DFT results

InGa₂Al₂As₅ [I4̄m2], +3% (001) biaxial strain by PBEsol => lattice parameter a 4.191 angstrom, cell length c 27.88 angstrom, density 4.632 g cm⁻³, nearest-neighbor distance averaged over all atoms 2.503 angstrom, min. Ga–1NN distance 2.489 angstrom, largest Ga–ligand distance in the first coordination shell 2.498 angstrom
Ni₂Ti₂N₃F₃ [R3], +1% (0001) biaxial strain by PBE => magnetic moment 0.40 μ_B/atom
Nb₂O₂F₃ [C2/c], +1% (001) biaxial strain by PBEsol => mean atomic volume 12.9 A^3/atom; vs lab value: unstrained Nb2O2F3 (C2/c): volume 12.79 Å³/atom (296 K, diffraction)
K2ZrO3 [Pnma], +4.5% shear strain between [001] and [010] by PBEsol => m_e* 0.52 m_e
zinc-blende indium(III) nitride, -3% (001) biaxial strain by PET-OMat-S (machine-learned potential) => lowest Γ-point phonon frequency excluding acoustic modes (imaginary reported as negative) 441.2 1/cm
AlBN2 [P3m1], -1.2% biaxial strain in the (0001) plane by PBEsol => lattice parameter a 2.817 angstrom, cell length c 4.685 angstrom, density 3.394 g cm⁻³, nearest-neighbor distance averaged over all atoms 1.635 angstrom, min. Al–1NN distance 1.790 angstrom, largest Al–ligand distance in the first coordination shell 1.890 angstrom
AuZn₂Ga₂ [Ccc2], lattice parameters set to AuZn₂Sn₂ values by PBE (remark: doubtful: a control may not isolate what it is meant to, or may not be quite as described) => nearest-neighbor distance averaged over all atoms 2.641 angstrom, average Ga-site bond length (5 nearest neighbors) 2.827 angstrom
In2Te3, sheet, -1% biaxial strain in its plane by PBE => electronic DOS in a window of about ±0.2 eV centered on the Fermi energy 0.381 states/eV per atom